Computed values

Q: What does DFT-r2SCAN give for Sb at the As position in In₂PAs (No. 123) (sublattice concentration 1/8)?
A: The substitution energy E_sub is 0.6 eV.

Q: What does HSE03 give for an Ir₃Pt(11-20) slab (No. 166) (6.8 Å slab)?
A: The DOS near EF (about ±0.2 eV) is 0.967 states/eV per atom.

Q: What does DFT-r2SCAN give for Mn substituting for Ti (site 1 of 2) in SrTi4O8 (R-3m) (1 in 8) (remark: doubtful: the cells may be in different spin or electronic states, so their differences needn't come from the stated change)?
A: The DOS near EF (about ±0.4 eV) is 0.272 states/eV per atom and the net spin magnetic moment per cell is 6.903 μ_B.

Q: What does DFT-r2SCAN give for a neutral O vacancy (next to 1 Ge and 1 Si) in GeSiO₄ (No. 17) (24-site supercell, all Δμ = 0 relative to the elemental phases)?
A: The formation energy E_f is 4.2 eV.

Q: What does HISS give for Hf at the Zr position in Zr₂PdAl (No. 123) (sublattice concentration 1/16)?
A: The DOS near EF (about ±0.4 eV) is 0.614 states/eV per atom.

Task: estimate the HLE17 result for GdSi (Pnma).
Answer: net magnetization 3.7 μB/atom
In the lab, GdSi (Pnma) shows a saturation moment per atom of 3.65 μB (single crystal, in a saturating field, 4.2 K, pulsed-field magnetization up to 40 T).

Task: estimate the DFT-HSE06 result for Mn at the vanadium position in Ti₄VGe₃ (No. 15) (sublattice concentration 1/4).
Answer: substitution energy E_sub 2.3 eV

Q: What does DFT-r2SCAN give for Al₂CS (No. 122)?
A: The unit-cell parameter a is 5.015 Å and the lattice parameter c is 9.680 Å.

Task: estimate the DFT (LDA) result for Mg₃Ag₂Ga₉ (No. 71).
Answer: DOS near EF (about ±0.4 eV) 0.290 states/eV per atom

Q: What does DFT-PBEsol give for a Ca₃Al₂Ge₄(110) slab (No. 12) (3.8 Å slab)?
A: The electron affinity (EA) is 3.4 eV.

Task: estimate the DFT-r2SCAN result for a BaScAuS₃(110) slab (No. 63) (7.6 Å slab).
Answer: surface energy σ 0.4 J/m^2

Task: estimate the DFT-HSE06 result for a Sr₂PtNiO₆(11-20) slab (No. 148) (11.1 Å slab).
Answer: computed smallest valence-to-conduction band gap at the same k-point 0.800 eV

Q: What does vdW-DF3-opt1 give for a neutral As-on-Sb antisite defect in In₄PAsSb₂ (No. 121) (32-site supercell, all Δμ = 0 relative to the elemental phases) (remark: doubtful: it includes the strain energy of another functional's geometry)?
A: The formation energy E_f is -0.3 eV.

Task: estimate the AM05 result for CsMgInAs₂ (No. 12).
Answer: computed energy band gap 0.8 eV

Task: estimate the optPBE-vdW result for ZrNiCuAl (No. 187).
Answer: DOS near EF (about ±0.2 eV) 0.649 states/eV per atom

Task: estimate the DFT-r2SCAN result for Re at the Si position in A15 trimolybdenum silicide (sublattice concentration 1/8).
Answer: unit-cell parameter a 4.902 Å, average nearest-neighbor distance at the 12-coordinate dopant site 2.766 Å and relative change in mean atomic volume 1.072 %